We ran DFT (r2SCAN) on HfPtZn₂ (Cmcm) and found that its volume is 16.2 Å³/atom.
When Sc4CoPd2Zn (R-3m) is calculated with DFT (r2SCAN), the volume is 17.5 Å³/atom.
We ran r2SCAN+U on CaPu(BO₃)₂ (R3̄) and found that its volume is 12.2 Å³/atom.
We ran DFT (r2SCAN) on V₄Cr₂Mn₃ (P3̄m1) and found that its volume is 12.9 Å³/atom.
When C₄H₁₀N₂S (P2₁/c) is calculated with r2SCAN+rVV10, the volume is 8.8 Å³/atom. Experiment gives it a volume of 9.21 Å³/atom (100 K, diffraction).
We ran DFT (r2SCAN) on Rb3TcF8 (P63mc) and found that its volume is 17.2 Å³/atom.
We ran r2SCAN+rVV10 on BaCa₂MgSe₄ (Cmcm) and found that its volume is 27.8 Å³/atom.
When K₄IO₆ (R3̄c) is calculated with DFT (r2SCAN), the volume is 17.8 Å³/atom.